{"formula": "ordered Mg0.25Zn0.75Te", "sg": "P3m1, no. 156", "xc": "evGW0@r2SCAN", "calculated smallest direct gap [eV]": 2.669, "observed": "Mg0.25Zn0.75Te (alloy, F-43m): band gap = 2.4 eV (UV-vis-NIR transmittance)"}
{"formula": "ordered Cd0.25Mg0.75Se", "sg": "R-3m, no. 166", "xc": "hybrid DFT (HSE06)", "volume [Å³ per atom]": 21}
{"formula": "tetragonal SiS2", "case": "+1% uniaxial strain along [100]", "xc": "DFT (PBEsol)", "remark": "without LO-TO splitting", "highest zone-center phonon [cm⁻¹]": 542, "observed": "unstrained SiS2 (bulk chain structure of edge-sharing tetrahedra, Ibam): highest zone-centre phonon = 630 cm⁻¹ (Raman)"}
{"formula": "NaO3", "sg": "P21, no. 4", "xc": "mBEEF", "calculated band gap [eV]": 0.0}
{"formula": "AlNaSe2", "sg": "C2/c, no. 15", "case": "-1.6% biaxial strain in the (001) plane", "xc": "hybrid DFT (HSE06)", "longest distance from Al to its first shell of neighbours [Å]": 2.403}
{"formula": "CrY2N", "sg": "R-3m, no. 166", "case": "+1.5% biaxial strain in the (0001) plane", "xc": "hybrid DFT (HSE06)", "lowest optical phonon at the zone centre (negative if imaginary) [cm⁻¹]": 70.83}
{"formula": "PtB", "sg": "P63/mmc", "xc": "r2SCAN+SOC", "density of states within about 0.2 eV of the Fermi level [states/eV per atom]": 0.437, "mean Fermi velocity [10⁵ m/s]": 5.256}
{"formula": "TeO2", "sg": "C2, no. 5", "case": "-3% biaxial strain in the (100) plane", "xc": "HISS", "calculated band gap [eV]": 5.0, "observed": "unstrained TeO2 (P41212): optical gap = 3.5 eV"}
{"formula": "Pd3CuSc4", "sg": "P4/mmm, no. 123", "xc": "DFT (r2SCAN)", "volume [Å³ per atom]": 18}
{"formula": "Sb3GaSe2S2Te2", "sg": "Cm", "xc": "rVV10", "density [g/cm³]": 5.277, "mean distance to the nearest neighbour [Å]": 2.672, "lattice constant a [Å]": 19.66, "lattice constant b [Å]": 4.101, "lattice constant c [Å]": 7.128, "β of the conventional cell [°]": 92.43}
{"formula": "Al3GaInSb5", "sg": "Imm2, no. 44", "xc": "DFT (LDA)", "volume [Å³ per atom]": 29}
{"formula": "Li2InAlSeS3", "sg": "P1", "case": "+1.6% biaxial strain in the (001) plane", "xc": "DFT (PBEsol)", "energy relative to the unstrained cell [meV/atom]": 1.233, "mean in-plane stress, positive in tension [GPa]": 0.556}
{"formula": "CuPdCa2", "sg": "Fm-3m, no. 225", "xc": "DFT (LDA)", "volume [Å³ per atom]": 20}
{"formula": "Cu2TiZrSi4", "sg": "P4mm, no. 99", "xc": "hybrid DFT (HSE06)", "density of states within about 0.2 eV of the Fermi level [states/eV per atom]": 0.355}
{"formula": "Al6AgCa", "sg": "P4/mmm, no. 123", "xc": "DFT (PBEsol)", "phonon-limited resistivity at 300 K [μΩ cm]": 16}
{"formula": "Al3In3Sb2As4", "sg": "P3m1, no. 156", "case": "at 2 GPa", "xc": "hybrid DFT (HSE06)", "volume [Å³ per atom]": 27}
{"formula": "Ba2SrMgO", "sg": "P4/mmm", "xc": "hybrid DFT (HSE06)", "remark": "doubtful: the cell and its end members may not have kept one structure", "energy of mixing from Ba3MgO and Sr3MgO in the Pm-3m structure [meV/atom]": 1.000}
{"formula": "Zr3Si4C7", "sg": "R3m, no. 160", "xc": "r2SCAN+rVV10+SOC", "formation energy [eV per atom]": -0.1}
{"formula": "CdAlSbSe", "sg": "R3m", "case": "-2% biaxial strain in the (0001) plane", "xc": "DFT (r2SCAN)", "calculated smallest direct gap [eV]": 0.839}
{"formula": "InIr2Hf", "sg": "P4/mmm, no. 123", "xc": "vdW-DF2", "volume [Å³ per atom]": 19}
{"formula": "Zr3SeS5", "sg": "R3", "case": "+1% biaxial strain in the (0001) plane, other dimensions held", "xc": "DFT (LDA)", "energy relative to the unstrained cell [meV/atom]": 2.293, "mean in-plane stress, positive in tension [GPa]": 1.671}
{"formula": "GaMn2AgTe4", "sg": "I-42m, no. 121", "case": "on the lattice of AgZn2GaTe4", "xc": "hybrid DFT (HSE06)", "calculated band gap [eV]": 1.0}
{"formula": "FeNb5", "sg": "Cmmm, no. 65", "xc": "DFT (r2SCAN)", "volume [Å³ per atom]": 17}
{"formula": "WPtBaO6", "sg": "P312, no. 149", "xc": "evGW@r2SCAN", "calculated band gap [eV]": 4.0}